First-principles data

With DFT (PBE), we obtain for a neutral phosphorus-on-aluminum antisite defect (site 2 of 4) in monoclinic GaAl<sub>4</sub>P<sub>5</sub> in #8 (supercell of 30 atoms) an average nearest-neighbor outward relaxation at the defect site of 0.037 Å and a maximum host-atom displacement of 0.062 Å.
Calculations on a neutral missing silicon atom (site 2 of 2) in orthorhombic Si<sub>2</sub>SnGeO<sub>8</sub> in #35 (supercell of 24 atoms) with DFT (PBEsol) (remark: doubtful: the moment doesn't fit the electron count, so bands are partly filled on this k-mesh) yield a net μ<sub>spin</sub> per cell of 3.876 Bohr magnetons and a highest spin magnetic moment among all atomic sites of 0.473 Bohr magnetons.
With DFT-LDA, we obtain for a neutral missing silicon atom (site 10 of 10) in monoclinic SnGeSi<sub>14</sub> in #8 (vs. pure elements, 32 atoms/cell) a formation energy E<sub>f</sub> of 2.07 eV.
Calculations on neutral interstitial lithium in rhombohedral Al<sub>2</sub>AsSb in #160 (supercell of 28 atoms) with DFT (PBEsol) yield a maximum host-atom displacement of 0.096 Å.
With r2SCAN meta-GGA, we obtain for a neutral missing cadmium atom in tetragonal BeCdSi<sub>2</sub>P<sub>4</sub> in #82 (supercell of 32 atoms) (remark: doubtful: the moment doesn't fit the electron count, so bands are partly filled on this k-mesh) a net μ<sub>spin</sub> per cell of 1.795 Bohr magnetons and a highest spin magnetic moment among all atomic sites of 0.197 Bohr magnetons.
With r2SCAN+D3(BJ), we obtain for a two-dimensional crystal of orthorhombic antimony tritelluride in #62 (2L) an IP of 4.70 eV.
Calculations on monoclinic BaSr<sub>3</sub>Pb<sub>4</sub> in #8 with r2SCAN meta-GGA (remark: doubtful: it includes the strain energy of another functional's geometry) yield an E<sub>form</sub> of -0.71 eV/atom.
With HSEsol, we obtain for the orthorhombic MnVO<sub>4</sub>(100) surface in #65 (12.6 Å thick film) a net magnetization of 0.67 μB/atom.
Calculations on the rock-salt magnesium sulphide(001) surface (7.8 Å thick film) with r2SCAN meta-GGA yield a specific surface energy of 0.51 J/m².
With DFT (PBEsol), we obtain for the β-cuprous chloride(10-10) surface (9.9 Å thick film) (remark: doubtful: the cells may differ in a second way, such as a distortion that only some of them made, so their differences needn't come from the stated change) an IP of 5.50 eV.
With SevenNet-l3i5+D3(BJ) (machine-learned potential), we obtain for monoclinic Ge<sub>2</sub>SiP<sub>3</sub> in #8 a lowest zone-center optical phonon frequency (negative if imaginary) of 52.97 1/cm.
With DFT (PBEsol), we obtain for a neutral Sb-on-Al antisite in GaAlSb2 in P-4m2 (32-atom cell) an average nearest-neighbor outward relaxation at the defect site of 0.255 Å and a maximum host-atom displacement of 0.274 Å.
Calculations on a two-dimensional crystal of monoclinic BiSbTe<sub>3</sub> in #10 (2L) with PBE+D3(BJ) yield an IP of 4.79 eV.
Calculations on Ga substituting for Mg (site 2 of 3) in MgSnO2 in Pm (1 in 6) with r2SCAN+D3(BJ) yield an a of 6.150 Å, a b lattice parameter of 3.985 Å, a c of 8.111 Å, a mean dopant–neighbour distance over the 4 closest atoms of 1.928 Å and a volumetric strain based on volume per atom of -2.739 %.
Calculations on antifluorite lithium telluride in #225 with DFT (PBEsol) yield a theoretical bandgap of 2.34 eV.
Calculations on a neutral missing gallium atom in rhombohedral AlGaO<sub>3</sub> in #161 (vs. pure elements, 40 atoms/cell) with PBE+D3(BJ) (remark: doubtful: it includes the strain energy of another functional's geometry) yield a formation energy E<sub>f</sub> of 8.87 eV.
Calculations on AlIn2GaO6 in R3 with PBE+D3(BJ) yield a theoretical bandgap of 1.97 eV.
Calculations on the h-tungstic oxide(11-20) surface in #191 (12.3 Å thick film) with DFT (PBEsol) yield a specific surface energy of 1.18 J/m².
Calculations on the (10-10) surface of Ta2NbC3 in P-3m1 (10.9 Å film) with DFT (PBEsol) yield a specific surface energy of 3.67 J/m².
Calculations on the (001) surface of MnTe2 in Pa-3 (6.3 Å film) with DFT (PBEsol) yield a mean distance to the closest neighbouring atom of 2.569 Å, a slab thickness between the outermost nuclei of 5.261 Å and a min. internuclear distance of 2.557 Å.
Calculations on a thin (110)-oriented layer of gallium(III) phosphide (thickness: approx. 12 Å) with DFT (PBEsol) yield an electron affinity (EA) of 4.23 eV.
Calculations on a neutral Re vacancy (site 1 of 2) in WRe3B8 in Cm (24-atom cell, from the pure elements) with DFT (PBEsol) yield a formation energy E<sub>f</sub> of 5.86 eV.
Calculations on a neutral missing zirconium atom (site 1 of 2) in monoclinic Zr<sub>3</sub>Ti<sub>2</sub>C<sub>5</sub> in #12 (supercell of 30 atoms) with DFT (PBE) yield an average DOS within approximately ±0.4 eV of the Fermi level of 0.292 states/eV per atom.
With DFT (PBE), we obtain for the orthorhombic GeSiO<sub>4</sub>(110) surface in #20 (15.0 Å thick film) an electron affinity (EA) of 4.04 eV.
With PET-OMAD-S (machine-learned potential), we obtain for monoclinic Cd<sub>2</sub>Zn<sub>2</sub>Se<sub>3</sub>Te in #8 (remark: without LO-TO splitting) a highest-frequency Γ mode without LO–TO splitting of 195 1/cm.
With r2SCAN meta-GGA, we obtain for a thin (111)-oriented layer of zirconium (thickness: approx. 10 Å) an average DOS within approximately ±0.2 eV of the Fermi level of 1.515 states/eV per atom.
With HSE06@PBE, we obtain for the orthorhombic zirconium germanate(010) surface in #65 (10.1 Å thick film) an IP of 8.23 eV.
When Ge (Fd-3m) is measured, the volume is 22.63 Å³/atom (298 K, diffraction). With DFT (PBE), we obtain for R8 germanium a volume per atom of 21.6 Å^3/atom.
With DFT (PBE), we obtain for the cubic CuRu<sub>3</sub>(111) surface in #221 (8.6 Å thick film) an average DOS within approximately ±0.2 eV of the Fermi level of 1.502 states/eV per atom, a near-E<sub>F</sub> spin polarization of 8.58 % and a highest spin magnetic moment among all atomic sites of 0.493 Bohr magnetons.
With DFT (PBEsol), we obtain for rhombohedral sodium hexafluorophosphate in #148 an a of 5.172 Å and a c of 13.76 Å.
Calculations on a sheet of SnGeO2 with r2SCAN meta-GGA yield a conduction-band effective mass of 0.57 mₑ.
With DFT (PBE), we obtain for hexagonal MoSeTe in #187 a theoretical largest energy gap near the Fermi level of 0.590 eV and a theoretical gap between the highest occupied and lowest unoccupied levels of 0.590 eV.